{"formula": "AgCu", "sg": "P3m1", "case": "(11-20)-plane biaxial strain: -2.25%", "xc": "LDA", "electronic DOS in a window of about ±0.2 eV centered on the Fermi energy [states/eV per atom]": 0.269, "average electron speed at the Fermi level [10⁵ m/s]": 11.39, "mean biaxial stress (tension positive) [GPa]": -3.065}
{"formula": "Fe3Sn", "sg": "P63/mmc", "case": "magnetic ordering: ferromagnetic", "xc": "WC", "electronic DOS in a window of about ±0.2 eV centered on the Fermi energy [states/eV per atom]": 0.640, "spin polarization ratio near the Fermi energy [%]": -7.63, "largest on-site spin moment [μB]": 2.170, "expt.": "Fe3Sn (P63/mmc): ordered moment 2.27 μB (single crystal, for Fe, 2 K, SQUID saturation magnetisation per Fe)"}
{"formula": "VSnS4", "sg": "Cmmm", "case": "under an applied pressure of 2 GPa", "xc": "AM05", "electronic DOS in a window of about ±0.2 eV centered on the Fermi energy [states/eV per atom]": 0.438, "spin polarization ratio near the Fermi energy [%]": 58.65, "largest on-site spin moment [μB]": 1.145}
{"formula": "In3NSb2", "sg": "P3m1", "xc": "r2SCAN", "electronic DOS in a window of about ±0.2 eV centered on the Fermi energy [states/eV per atom]": 0.204}